First-principles data

When intermetallic Ta₆InBi (space group No. 200) is calculated with DFT (LDA), the calculated band gap E_g is 0.00 eV.

When PtPd5 (space group P-62m) is calculated with DFT-r2SCAN, the V/N is 15.1 Å³ per atom.

We ran DFT-PBEsol on the strontium iridium oxide Sr₂IrO₄ (space group No. 139) (remark: doubtful) and found that its G_H is 63.39 GPa, its VRH Young's modulus is 166.8 GPa, its elastic tensor component C11 is 260.8 GPa, its elastic tensor component C12 is 145.1 GPa, its elastic tensor component C13 is 67.84 GPa and its elastic tensor component C33 is 277.4 GPa.

When C₁₆H₁₅ (space group No. 2) (external pressure of 1.5 GPa) is calculated with HSE06+D3(BJ) (remark: doubtful: the cell isn't fully relaxed), the V/N is 7.8 Å³ per atom.

We ran DFT-PBEsol on Sc3RuCo2Ga3 (space group P-62m) and found that its a is 7.038 Å, its cell length c is 3.205 Å, its density ρ is 6.801 g cm⁻³ and its average nearest-neighbor distance is 2.591 Å.

When V2GaC (space group P63/mmc) is calculated with DFT-r2SCAN, the bulk modulus K is 188 GPa.

We ran DFT-HSE06 on ordered Ga₀.₈Al₀.₂P (space group No. 119) (external pressure of 3 GPa) and found that its strong optical absorption onset E_onset at 10 μm⁻¹ is 3.682 eV, its 589 nm reflectivity is 26.32 %, its optical constant n at 589 nm is 3.107, its extinction coefficient k at 589 nm is 0.000 and its extinction coefficient k at 193 nm is 3.038.

When anatase TiO₂ (space group No. 141) is calculated with rev-vdW-DF2, the calculated minimum direct energy gap is 2.451 eV. Experiment gives it a smallest direct gap of 3.98 eV (anatase, experiment quoted from earlier work).

When CaNiO2 (space group P4/mmm) is calculated with DFT-r2SCAN, the V/N is 11.4 Å³ per atom.

We ran rigid-ion Morse (force field) on infinite-layer CoCaO₂ (space group No. 123) (external pressure of 4 GPa) (remark: doubtful: it relaxed to a cell whose proportions differ from the given one's by over 8%) and found that its V/N is 11.8 Å³ per atom.

We ran PBE0@PBE on the lead zirconium tin oxide Pb₂ZrSnO₆ (space group No. 6) and found that its calculated band gap E_g is 4.49 eV.

We ran PBEsol+D3 on Li4SnSiS6 (space group P1) (+3% uniaxial strain along [100]) and found that its calculated band gap E_g is 2.26 eV.

When TiCr2AlC2 (space group P63/mmc) (+1.12% shear strain between [11-20] and [0001]) is calculated with DFT-PBEsol, the density of states within about 0.4 eV of the Fermi energy is 0.671 states/eV per atom, the spin polarisation of the electronic states near the Fermi level is 15.16 %, the max. atomic spin moment m_s is 0.648 μ_B, the strain-induced change in total energy is 0.576 meV/atom and the σ_shear is 1.576 GPa.

We ran r²SCAN50 on spinel Ge₃N₄ (biaxially strained by -0.8% in the (110) plane) and found that its calculated minimum direct energy gap is 6.467 eV and its median energy of optical excitations is 12.68 eV.

We ran PET-MAD-S 1.6+D3(BJ) (machine-learned potential) on C₈H₉NOSe (space group No. 2) (external pressure of 1.5 GPa) and found that its V/N is 9.0 Å³ per atom.

When intermetallic Ru₂Al₃ (space group No. 139) (uniaxial strain ∥ [100]: +0.75%) is calculated with DFT-r2SCAN, the V/N is 13.6 Å³ per atom.

We ran DFT-r2SCAN on β-PbO₂ (space group No. 136) (+1% equibiaxial strain in (110), other strain components zero) and found that its strain-induced change in total energy is 3.073 meV/atom and its mean in-plane normal stress in the tension-positive convention is 3.830 GPa.

We ran DFT (LDA) on the nickel indium tin antimonide Ni₄InSn₂Sb (space group No. 139) (remark: doubtful: it includes the strain energy of another functional's geometry) and found that its formation energy per atom is 0.19 eV atom⁻¹.

When the cesium barium cadmium selenide Cs₂BaCd₂Se₄ (space group No. 12) is calculated with DFT-r2SCAN, the formation energy per atom is -1.39 eV atom⁻¹.

We ran B1WC on Pt₂TiS₃Se₃ (space group No. 146) (fixed TiSn₂S₃Se₃ cell) and found that its calculated band gap E_g is 1.72 eV.

We ran PET-MAD-S 1.6 (machine-learned potential) on intermetallic AuCu₅Sn₆ (space group No. 12) (shear strain of +4.5% between the [001] and [010] directions) and found that its strain-induced change in total energy is 2.688 meV/atom and its σ_shear is 0.976 GPa.

We ran DFT-PBEsol on Sn₃Pb₄Se₂Te₅ (space group No. 160) and found that its V/N is 30.9 Å³ per atom.

When ordered SnZnSe₀.₂₅S₀.₂₅Te₁.₅ (space group No. 2) is calculated with PET-MAD-S 1.6 (machine-learned potential), the V/N is 26.9 Å³ per atom.

We ran DFT (LDA) on the vanadium oxide VO₂ (space group No. 205) (remark: doubtful: it includes the strain energy of another functional's geometry) and found that its formation energy per atom is -2.72 eV atom⁻¹. When VO2 (P21/c) is measured, the formation enthalpy is -738 kJ/mol (298 K).